Crystal	Symmetry	observed	Theory	Cell volume per atom [Å³ per atom]
NiY2CaO5	Pnma, #62	-	r²SCAN+U	13.3
Mn3GeC	Pm-3m, #221	Mn3GeC (I4/mcm): volume = 11.68 Å³/atom (diffraction)	DFT (r2SCAN)	12.8
Tm2Sr3Si5	P21/m, #11	-	DFT (r2SCAN)	24.9
Sn2RuSe6	I4/mmm	-	r²SCAN+rVV10	23.1
Ni5Pd4	I4/mmm	-	DFT (r2SCAN)	12.7
AlFe2S4	R3m, #160	-	DFT (r2SCAN)	17.8
Ta2Zr3N4	P63/mmc, #194	-	DFT-PBEsol	12.2
ZrGa2O3	P21/c, #14	-	DFT (r2SCAN)	13.5